Al₂CuRu (Cmme), (1 1 0) surface plane, slab thickness = 6.4 Å by DFT (r2SCAN) (remark: doubtful: it includes the strain energy of another functional's geometry) => surface energy per unit area 1.80 J/m²
TaSiC2 (P3m1), In substituting for Ta (site 1 of 4), 1 in 12 by DFT (PBEsol) => substitution energy E_sub 1.06 eV
B1 ZrN, (0 0 1) surface plane, slab thickness = 6.8 Å by PBE+rVV10L => work function 2.29 eV [experimental value: ZrN (Fm-3m): work function 3.9 eV]
V₄GeS₈ (I4̄m2), Vac_S× (4-fold site), 26 atoms per supercell by DFT (PBE) => average outward displacement of the defect's nearest neighbors 0.031 Å, largest host-atom relaxation distance 0.326 Å
Sn₂Li₅ (R3̄m) by DFT (PBE) => cell volume per atom 18.1 A^3/atom [experimental value: volume 18.37 Å³/atom (diffraction)]
Al₃Pt₂Nb (Pmc2₁), (1 1 0) surface plane, slab thickness = 11.2 Å by DFT (PBEsol) => average DOS within approximately ±0.2 eV of the Fermi level 0.561 states/eV per atom
NbTa₃Li₂Na₂O₁₂ (R3) by DFT (PBE) => directional harmonic mean hole mass ⟨1/m_h*⟩⁻¹ 2.442 m_0
rhombohedral Al₄C₃ (R3̄m), (112̄0) surface plane, slab thickness = 6.7 Å by PBE+D3(BJ) => electron affinity χ 3.20 eV
In2GaAl2P5 (Cm), neutral In-on-Al antisite (site 1 of 2), 30-atom cell by HSE06@PBE => calculated largest gap near E_F 1.888 eV, calculated occupied-unoccupied gap 1.888 eV
Ta₄ZrC₅ (C2/m), Mo_Ta (site 2 of 2), 1 of 12 replaced by DFT (PBEsol) => substitution energy E_sub 1.50 eV
Zn₅S₂Se₂Te (Imm2) by DFT (PBEsol) => cell volume per atom 22.1 A^3/atom
Sb₄Se₃Te₃ (Pm), ultrathin sheet, 2-layer by HSE06@PBE (remark: doubtful) => electron affinity χ 4.61 eV
rutile-type SiO₂, (1 1 0) surface plane, slab thickness = 11.9 Å by DFT (PBEsol) => electron affinity χ 4.01 eV [experimental value: SiO2 (phase not stated): electron affinity 0.9 eV]
MnSe, (001) film, about 10 Å thick, with Zn for the outermost Mn by DFT (PBEsol) => average DOS within approximately ±0.2 eV of the Fermi level 0.387 states/eV per atom, electron spin polarization in an energy window around E_F 2.92 %, largest single-site spin moment (m_max) 3.829 μB
Cu₂Co (C2/m), (1 0 0) surface plane, slab thickness = 18.4 Å by DFT (PBEsol) => magnetic moment 0.49 Bohr magnetons per atom
Sr2FeH6 (Fm-3m), (111) surface, 8.6 Å film by DFT (PBE) (remark: doubtful) => calculated band gap 1.11 eV